According to HSE06@PBE, GeN8Si4Sn (Pm) (+2.4% biaxial strain in the (001) plane) has a computed bandgap energy of 3.77 eV.
According to HSE06, AlAs2B (P-4m2) (remark: doubtful: the step to a band edge, which was taken from another method's bands, may not hold here) has a computed bandgap energy of 1.32 eV.
According to HSEsol, Ge2Sb2Se5 (Cm) has a computed bandgap energy of 0.28 eV.
According to HSEsol, ZrSe2 (P-3m1) (remark: doubtful: the step to a band edge, which was taken from another method's bands, may not hold here) has a computed bandgap energy of 0.57 eV. In experiments on it, the optical gap is 1.2 eV (nominal composition, actually Se-deficient, optical measurements).
According to PW91, wurtzite AlAs (P63mc) has a computed bandgap energy of 1.69 eV. Experiment gives AlAs (zincblende, F-43m) a band gap of 2.15 eV (300 K, indirect).
According to RPBE, Sn2GeSe3 (P-3m1) (+1.5% shear strain between [11-20] and [0001]) has a computed bandgap energy of 0.00 eV.
According to revPBE, BiPbSbSn (R3m) (on the lattice of PbSnAsBi) has a computed bandgap energy of 0.00 eV.
According to r2SCAN, intermetallic NbW2Mo3 (C2/m) (-1.6% biaxial strain in the (010) plane) has a computed bandgap energy of 0.00 eV.
At the r2SCAN level, the palladium thallium silicide PdTl2Si2 (P-3m1) shows a computed bandgap energy of 0.00 eV.
At the WC level, beta-Ge3N4 (P6_3/m) (+2.4% biaxial strain in the (0001) plane, other dimensions held) shows a computed bandgap energy of 1.22 eV.
According to PBE+D3(BJ), B3N4Sb (Imm2) (on the lattice of AlB3N4) has a computed bandgap energy of 0.00 eV.
According to PBE, GeScSiTa (Pmc2_1) has a computed bandgap energy of 0.00 eV.
At the r2SCAN+rVV10 level, PtS4Se2Sn2 (P-3m1) shows a computed bandgap energy of 0.58 eV.
According to HSE06@PBE, Ga3AlS6 (Cm) has a computed bandgap energy of 2.04 eV.
According to HSE06@PBE, the tin oxide Sn2O3 (P2_1/c) (on the lattice of Pb2O3) has a computed bandgap energy of 1.83 eV.
At the r2SCAN level, the tin platinum sulfide SnPtS4 (P3m1) (-2.4% uniaxial strain along [11-20], other dimensions held) shows a computed bandgap energy of 0.93 eV.
According to PBEsol, AlC4CrTi6 (P-6m2) (-0.5% biaxial strain in the (0001) plane) has a computed bandgap energy of 0.00 eV.
At the HSE06 level, GeMgN2 (P3m1) (+6.75% shear strain between [1-100] and [0001]) shows a computed bandgap energy of 1.41 eV. Experiment gives GeMgN2 (Pna21) a band gap of 4.28 eV (film, optical transmittance).
At the HSE06@PBE level, hexagonal La2O3 (P-3m1) (+2% uniaxial strain along [11-20]) shows a computed bandgap energy of 5.62 eV. Experimentally, unstrained La2O3 (P-3m1) has a band gap of 6.0 eV (approximate).
According to GW (G₀W₀@PBE), ordered GaP0.5As0.5 (Pmn2_1) (+1% biaxial strain in the (001) plane) has a computed bandgap energy of 1.73 eV. In experiments on unstrained GaP0.5As0.5 (alloy, F-43m), the band gap is 2.0 eV (300 K).
At the LDA level, Cd2O6SiZr (Fm-3m) (on the lattice of Cd2TiSiO6) shows a computed bandgap energy of 0.17 eV.
At the GW (G₀W₀@PBE) level, the titanium oxide TiO2 (P6_222) shows a computed bandgap energy of 5.61 eV. Measurements on TiO2 (anatase, I41/amd) find a band gap of 3.2 eV (bulk).
According to PBE, CsMn2P2 (I4/mmm) (-0.75% biaxial strain in the (110) plane) has a computed bandgap energy of 0.00 eV.
At the PBE0@PBE level, ordered Ge0.25Si0.75 (P3m1) shows a computed bandgap energy of 1.39 eV.